Calculated properties

| Formula | Symmetry | System | Theory | Result | lab value |
|---|---|---|---|---|---|
| rhombohedral Mg2Zn3STe4 | R3m, no. 160 | - | r2SCAN meta-GGA | cell length a 4.311 Å; lattice constant c 53.43 Å; density 4.561 g cm⁻³; average nearest-neighbor distance 2.587 Å | - |
| BiSF | P63mc | - | r2SCAN meta-GGA | cell length a 4.043 Å; lattice constant c 9.227 Å; density 6.612 g cm⁻³; average nearest-neighbor distance 2.557 Å | - |
| rhombohedral SrTl2O2 | R-3m, no. 166 | - | rVV10 | cell length a 3.667 Å; lattice constant c 27.51 Å; density 8.218 g cm⁻³; average nearest-neighbor distance 2.579 Å; average distance d_avg from Tl to the 3 nearest atoms 2.626 Å | - |
| monoclinic SnSi4Ge2C | Pm, no. 6 | (001) plane strained biaxially by +2% | r2SCAN meta-GGA | cell length a 6.335 Å; unit-cell parameter b 3.855 Å; lattice constant c 6.585 Å; density 4.009 g cm⁻³; average nearest-neighbor distance 2.197 Å; minimum first-shell distance around Si 1.889 Å | - |
| tetragonal RuIr3 | I4/mmm, no. 139 | - | r2SCAN meta-GGA | cell length a 3.827 Å; lattice constant c 7.656 Å; density 20.07 g cm⁻³; average nearest-neighbor distance 2.706 Å; shortest distance between ruthenium and a neighbouring atom 2.706 Å | - |
| tetragonal BaPdGe3 | I4mm, no. 107 | - | r2SCAN meta-GGA | cell length a 4.589 Å; lattice constant c 10.36 Å; density 7.029 g cm⁻³; average nearest-neighbor distance 2.733 Å; minimum first-shell distance around Ge 2.544 Å; largest Ge–ligand distance in the first coordination shell 2.725 Å | a = 4.551 Å (single crystal, single-crystal X-ray diffraction) |
| tetragonal CsK2BiO4 | I-42m, no. 121 | at 5 gigapascals | r2SCAN meta-GGA | cell length a 6.511 Å; lattice constant c 7.487 Å; density 5.065 g cm⁻³; average nearest-neighbor distance 2.259 Å; average nearest-neighbor distance at the 4-coordinate Bi site 1.991 Å | - |
| monoclinic MgCd2Se3 | Cc, no. 9 | - | r2SCAN meta-GGA | cell length a 7.431 Å; unit-cell parameter b 12.87 Å; lattice constant c 7.438 Å; density 4.814 g cm⁻³; average nearest-neighbor distance 2.600 Å; conventional unit cell angle β 109.5 deg | - |
| rock-salt ZrN | Fm-3m, no. 225 | (111) plane strained biaxially by -0.8% | r2SCAN meta-GGA | cell length a 4.573 Å; density 7.310 g cm⁻³; average nearest-neighbor distance 2.286 Å; minimum first-shell distance around Zr 2.286 Å; largest Zr–ligand distance in the first coordination shell 2.286 Å; lattice strain perpendicular to the (111) planes 0.722 % | unstrained ZrN (Fm-3m): a = 4.575 Å, density = 7.32 g/cm³ (theoretical density) |
| cubic Pd2AgSn | Fm-3m, no. 225 | - | r2SCAN meta-GGA | cell length a 6.450 Å; density 10.88 g cm⁻³; average nearest-neighbor distance 2.793 Å | - |
| MoIr5 | P2/m | - | r2SCAN meta-GGA | cell length a 3.858 Å; unit-cell parameter b 3.874 Å; lattice constant c 6.083 Å; density 20.36 g cm⁻³; average nearest-neighbor distance 2.688 Å; average distance d_avg from Mo to the 12 nearest atoms 2.710 Å | - |
| orthorhombic Ti2VSi3 | Amm2, no. 38 | - | r2SCAN meta-GGA | cell length a 3.562 Å; unit-cell parameter b 3.744 Å; lattice constant c 12.46 Å; density 4.614 g cm⁻³; average nearest-neighbor distance 2.589 Å; minimum first-shell distance around Ti 2.584 Å | - |
| tetragonal GeSi3 | P-4m2, no. 115 | - | r2SCAN meta-GGA | cell length a 3.883 Å; lattice constant c 5.488 Å; density 3.148 g cm⁻³; average nearest-neighbor distance 2.369 Å; minimum first-shell distance around Ge 2.393 Å; largest Ge–ligand distance in the first coordination shell 2.393 Å | - |
| LaRuSi | P4/nmm | - | r2SCAN meta-GGA | cell length a 4.246 Å; lattice constant c 7.203 Å; density 6.856 g cm⁻³; average nearest-neighbor distance 2.648 Å; average distance d_avg from Si to the 4 nearest atoms 2.423 Å | a = 4.211, c = 7.078 Å (diffraction) |
| tetragonal LiAgAl2S4 | I-4, no. 82 | - | r2SCAN meta-GGA | cell length a 5.652 Å; lattice constant c 10.28 Å; density 3.003 g cm⁻³; average nearest-neighbor distance 2.320 Å | - |
| rhombohedral Cu2SnCl6 | R3, no. 146 | (0001) plane strained biaxially by -3% | r²SCAN+D3(BJ) | cell length a 6.164 Å; lattice constant c 17.94 Å; density 3.871 g cm⁻³; average nearest-neighbor distance 2.227 Å; minimum first-shell distance around Cl 2.196 Å; largest Cl–ligand distance in the first coordination shell 2.199 Å | - |
| tetragonal ZnGeN2 | I-42d, no. 122 | - | r2SCAN meta-GGA | cell length a 4.557 Å; lattice constant c 8.755 Å; density 6.065 g cm⁻³; average nearest-neighbor distance 1.908 Å; minimum first-shell distance around N 1.866 Å; largest N–ligand distance in the first coordination shell 2.037 Å | - |
| Pb3Sn3Se2Te4 | C2/m | +1.5% biaxial strain in the (010) plane | r2SCAN meta-GGA | cell length a 19.91 Å; unit-cell parameter b 4.437 Å; lattice constant c 9.145 Å; density 6.973 g cm⁻³; average nearest-neighbor distance 3.071 Å; minimum first-shell distance around Se 2.908 Å | - |
| trigonal K3HCl2 | P-3m1, no. 164 | -1.5% uniaxial strain parallel to [11-20] | r2SCAN meta-GGA | cell length a 4.316 Å; lattice constant c 10.68 Å; density 1.842 g cm⁻³; average nearest-neighbor distance 3.017 Å; minimum first-shell distance around Cl 3.110 Å; largest Cl–ligand distance in the first coordination shell 3.118 Å | - |
| monoclinic Pd2Cl5F3 | Cm, no. 8 | (001) plane strained biaxially by -1.2% | r2SCAN meta-GGA | cell length a 9.467 Å; unit-cell parameter b 7.630 Å; lattice constant c 7.043 Å; density 3.891 g cm⁻³; average nearest-neighbor distance 2.111 Å; minimum first-shell distance around Pd 1.868 Å | - |
| tetragonal Cu2MnSiSe4 | I-42m, no. 121 | (001) plane strained biaxially by -0.8% | HSE06 hybrid DFT | cell length a 5.634 Å; lattice constant c 11.09 Å; density 4.964 g cm⁻³; average nearest-neighbor distance 2.361 Å; minimum first-shell distance around Se 2.292 Å; largest Se–ligand distance in the first coordination shell 2.570 Å | - |
| tetragonal VMnGa | I4mm, no. 107 | -0.75% uniaxial strain parallel to [001] | r2SCAN meta-GGA | cell length a 2.973 Å; lattice constant c 8.456 Å; density 7.801 g cm⁻³; average nearest-neighbor distance 2.459 Å; minimum first-shell distance around Ga 2.578 Å; largest Ga–ligand distance in the first coordination shell 2.973 Å | - |
| tetragonal Be4SeTe3 | P-4m2, no. 115 | at 2 gigapascals | r2SCAN meta-GGA | cell length a 3.887 Å; lattice constant c 10.94 Å; density 5.000 g cm⁻³; average nearest-neighbor distance 2.361 Å; minimum first-shell distance around Te 2.406 Å; largest Te–ligand distance in the first coordination shell 2.411 Å | - |
| trigonal Cd3Zn3Se5Te | P3m1, no. 156 | - | r2SCAN meta-GGA | cell length a 4.213 Å; lattice constant c 20.86 Å; density 5.468 g cm⁻³; average nearest-neighbor distance 2.532 Å | - |